Q: What does the study of adsorption in HSE06+D4 (starting from r2SCAN's structures) give for the (110) surface of β-Al2TiO5 [Cmcm] (slab: large)?
A: The adsorption energy of CO by HSE06+D4 is -0.62 eV.

Task: estimate the hybrid DFT (HSE06) result for cristobalite-type BAsO4 [I-4].
Answer: theoretical least direct gap 7.28 eV

Q: What does DFT (r2SCAN) give for SnZrO4 [P2/c]?
A: The bulk modulus is 183 GPa.

Task: estimate the DFT (r2SCAN) result for RbAgO2 [Cmcm].
Answer: energy of formation -0.76 eV/atom

Q: What does DFT (r2SCAN) give for KCl?
A: The net moment is 0.00 μB/atom.

Q: What does r2SCAN+rVV10 give for defect chalcopyrite Ga2ZnSe4?
A: The bulk modulus is 47 GPa.
Measurements on Ga2ZnSe4 (defect stannite, I-42m) find a bulk modulus of 47 GPa (powder, 300 K, high-pressure X-ray diffraction).

Q: What does HSE06, as a correction to r2SCAN+rVV10 give for the (001) surface of SiS2 [P4_2/nmc]?
A: The ionisation energy by HSE06 is 6.23 eV and the electron affinity by HSE06 is 3.72 eV.

Q: What does DFT (r2SCAN) give for the (110) surface of CuAl2-type NiZr2 (no spin)?
A: The surface energy is 2.01 J/m2.

Q: What does a photovoltaic cell's simulation (drift-diffusion, with HSE06's gap and AMSET on r2SCAN's bands) give for In2Te5 [C2/m] (light: sun, lifetime: 1, gap: HSE06, bands: semilocal)?
A: The cell efficiency in sunlight is 8.5 %, the open-circuit voltage in sunlight is 0.46 V, the short-circuit current per watt in sunlight is 263 mA/W and the fill factor in sunlight is 69 %.

Q: What does r2SCAN, against HSE06's band edges give for a germanium-for-tantalum substitution in TaLi5O5 [C2/m]?
A: The defect's acceptor level, above the valence-band top is 1.59 eV and the defect's deepest level, from the nearer band edge is 1.59 eV.

Q: What does r2SCAN+rVV10 give for diaspore (AlO2H)?
A: The mean electron mass is 0.41 m_e.

Task: estimate the DFT (r2SCAN) result for the (10-14) surface of PbLiF3 [R3c].
Answer: surface energy 0.52 J/m2

Task: estimate the DFT (r2SCAN) result for Sn3Hf12PtO32 [C2].
Answer: theoretical band gap 2.86 eV

Task: estimate the DFT (r2SCAN) result for ZnCd2Se3 [Cc].
Answer: bulk modulus 56 GPa

Task: estimate the DFT (r2SCAN) result for the (100) surface of Hf14ZrReO32 [P1].
Answer: surface energy 1.58 J/m2

Task: estimate the DFT (r2SCAN) result for Ce3GaN [Pm-3m].
Answer: bulk modulus 47 GPa